Computed values

Formula & Symmetry & System & Theory & Remark & Result & lab value \\
\hline
Sc2In2GaN5 & Immm & Ga_{Sc}^{0} defect, periodic cell with 30 atoms & HSE & - & calculated largest Eg near the Fermi energy 2.036 eV; calculated E_LUMO − E_HOMO 2.036 eV & - \\
Cs4AuBr3 & Cmmm & Au_{Br}^{0} defect (site 2 of 2), periodic cell with 32 atoms & DD-RSH-CAM & - & calculated largest Eg near the Fermi energy 4.977 eV; calculated E_LUMO − E_HOMO 4.977 eV & - \\
CdGa2SnAs4 & I-42m & - & HSE & - & calculated largest Eg near the Fermi energy 0.570 eV; calculated E_LUMO − E_HOMO 0.570 eV & - \\
gamma-GaSe & R3m & Ta_{Se} defect (site 1 of 2), 7.14% Ta-doped & HSE & doubtful & calculated largest Eg near the Fermi energy 0.841 eV & undoped GaSe (R3m): band gap 2.0 eV \\
AsNbO4 & Pc & V_{O}^{0} defect (site 2 of 4), periodic cell with 24 atoms & r²SCAN & - & calculated largest Eg near the Fermi energy 1.552 eV; calculated E_LUMO − E_HOMO 0.790 eV & - \\
Li5AuO4 & C2/m & - & GW (G0W0@r²SCAN) & - & calculated largest Eg near the Fermi energy 4.764 eV; calculated E_LUMO − E_HOMO 4.764 eV & - \\
Ba2GeO4 & I4/mmm & - & HSE & - & calculated largest Eg near the Fermi energy 4.207 eV; calculated E_LUMO − E_HOMO 4.207 eV & - \\
HgZn3SeTe3 & Amm2 & V_{Zn}^{0} defect (next to 1 Se and 3 Te), periodic cell with 32 atoms & HSE & - & calculated largest Eg near the Fermi energy 1.079 eV; calculated E_LUMO − E_HOMO 0.000 eV & - \\